Computed values

We ran r2SCAN+D3(BJ)-ATM on Bi2Cd2O4BrCl [Pm, no. 6] and found that its harmonic mean of the directional hole effective masses is 1.954 m0 and its alloy formation enthalpy from the P21/m parent compounds CdBiO2Cl and CdBiO2Br is 1.657 meV atom⁻¹. When the fcc Ti (001) surface (slab thickness = 6.2 Å) is calculated with WC, the calculated band gap Eg is 0.00 eV. Measurements on bulk Ti (P63/mmc) find a band gap of 0 eV (a metal, no gap). When SnMgGeSiN4 [P1, no. 1] is calculated with WC (remark: doubtful: it includes the strain energy of another functional's geometry), the ΔHf is -0.52 eV atom⁻¹. We ran PBEsol on Hf replacing Zr in ZrCoP2 [P4/nmm, no. 129] (dopant: Hf, 25%) and found that its DOS near EF (about ±0.4 eV) is 0.628 states/eV per atom. We ran PBEsol on the Ga2In3P3As2 (11-20) surface [R3m, no. 160] (slab thickness = 6.1 Å) and found that its electron affinity χ is 4.74 eV. When P replacing S (site 3 of 5) in Mo2Ta2S5Te3 [Cm, no. 8] (site fraction 1/10) is calculated with vdW-DF-C09, the DOS near EF (about ±0.4 eV) is 0.511 states/eV per atom. We ran PBEsol on the (001) surface of diamond cubic Si [Fd-3m] (8.2 Å film, hydrogen-capped) and found that its electron affinity χ is 3.75 eV. When Cd4Te2SeS [P-42m, no. 111] is calculated with PBE, the effective mass of electrons is 0.05 m0. When O replacing N (site 1 of 2) in beta-Si3N4 [P63/m, no. 176] (site fraction 1/16) is calculated with LDA (remark: doubtful), the net spin magnetisation per cell is 0.000 μB and the largest atomic spin magnetic moment is 0.000 μB. When the WC-type NbN (11-20) surface (slab thickness = 4.4 Å) is calculated with PET-OMAD-S (machine-learned potential), the γ_surf is 2.87 J/m². We ran PBEsol on the (100) surface of HfTa4C5 [C2/m] (9.1 Å film) and found that its WF is 4.46 eV. When a sheet of InPN2 [P3m1, no. 156] (4-layer stack) is calculated with LDA, the DOS near EF (about ±0.2 eV) is 0.216 states/eV per atom. When SnCs2I3Cl3 [Fmm2, no. 42] is calculated with PBE, the mean nearest-neighbour (NN) separation for chlorine is 2.501 Å. We ran PET-OMAD-S (machine-learned potential) on AlGaIn2Sb4 [P-42m, no. 111] and found that its bulk modulus B0 is 44 GPa. We ran PBE on the InBP2 (11-20) surface [R3m, no. 160] (slab thickness = 7.4 Å) and found that its electron affinity χ is 4.40 eV. We ran PBEsol on Sb replacing Ni in Al2NiO4 [Fd-3m, no. 227] (site fraction 1/4) and found that its DOS near EF (about ±0.4 eV) is 0.311 states/eV per atom, its degree of spin polarisation around EF is -98.61 %, its net spin magnetisation per cell is 5 μB and its largest atomic spin magnetic moment is 1.383 μB. When B substituting for C in a sheet of C (3.12% B) is calculated with PBE, the geometric thickness (center to center of the outermost atoms) is 0.000 Å, the average bond length at the dopant site (3 nearest neighbors) is 1.495 Å and the ΔA_atom/A_atom is 1.054 %. We ran LDA on a sheet of PbSnO2 [P4/nmm] (4 layers) and found that its calculated smallest valence-to-conduction band gap at the same k-point is 1.637 eV. When RuAs [Pnma, no. 62] is calculated with r²SCAN, the unit-cell edge length a is 5.700 Å, the cell length b is 3.372 Å, the cell parameter along the c axis is 6.335 Å, the crystallographic density Dx is 9.602 g/cc, the avg. NN distance rNN is 2.453 Å and the shortest interatomic distance is 2.453 Å. In experiments on it, a = 5.724, b = 3.328, c = 6.323 Å (orthorhombic Pnma, metallic phase, single crystal, 293 K, Pnma setting, single-crystal X-ray diffraction, on the paper's own axes). We ran PBEsol on Al replacing Ni in NiBaS2 [P4/nmm, no. 129] (dopant: Al, 25%) and found that its DOS near EF (about ±0.4 eV) is 0.477 states/eV per atom, its degree of spin polarisation around EF is -15.66 %, its net spin magnetisation per cell is 1.56 μB and its largest atomic spin magnetic moment is 0.454 μB. When a neutral Se interstitial in PdSe2 [Pa-3] (24-atom cell) is calculated with PBEsol, the maximum change in position of a host atom is 1.274 Å. We ran PBEsol on the NiCoB2 (100) surface [Pmn21, no. 31] (slab thickness = 4.5 Å) and found that its D(EF) is 0.708 states/eV per atom. When the (11-20) surface of Cs2O [R-3m] (6.4 Å film) is calculated with HSE06@PBE, the electron affinity χ is 1.45 eV. In the lab, Cs2O (R-3m) shows an electron affinity of 0.6 eV (approximate). When PtW [P4/mmm, no. 123] is calculated with r²SCAN (remark: doubtful: it includes the strain energy of another functional's geometry), the ΔHf is -0.16 eV atom⁻¹. When the zinc blende AlSb (110) surface (slab thickness = 19.6 Å) is calculated with r²SCAN, the ionization potential (IP) is 5.06 eV. Measurements on it find an ionisation energy of 5.22 eV ((110) face). When the β-Ag2Te (001) surface [P21/c, no. 14] (slab thickness = 7.7 Å) is calculated with PBE, the avg. NN distance rNN is 2.755 Å, the slab thickness d between the centres of the outermost atoms is 4.753 Å and the shortest interatomic distance is 2.713 Å. We ran PBE on Sb replacing Te (site 1 of 3) in Sn4Ge2Se3Te3 [Pm, no. 6] (site fraction 1/6) and found that its calculated HOMO-LUMO gap is 0.000 eV. We ran PET-OMAD-S (machine-learned potential) on AgZn7 [P-6m2, no. 187] and found that its bulk modulus B0 is 103 GPa. When the Au2LiKS2 (010) surface [Amm2, no. 38] (slab thickness = 8.8 Å) is calculated with PBEsol (remark: doubtful: the cells may differ in a second way, such as a distortion that only some of them made, so their differences needn't come from the stated change), the electron affinity χ is 2.71 eV. We ran SevenNet-0 (machine-learned potential) on Si3Ge2Sn [P3m1, no. 156] (remark: without LO-TO splitting) and found that its top zone-centre optical mode is 406 cm-1. When Al substituting for Ge (site 1 of 2) in HfTiGe2O8 [I-4m2] (1 in 4) is calculated with PBE, the unit-cell edge length a is 6.553 Å, the cell parameter along the c axis is 6.302 Å, the average bond length at the dopant site (4 nearest neighbors) is 1.777 Å and the relative variation of the volume per atom is -0.137 %. We ran PBE+D3(BJ) on 3R-MoS2 and found that its average volume per atom is 17.2 Å^3/atom. In the lab, MoS2 (R3m) shows a volume of 17.68 Å³/atom (diffraction).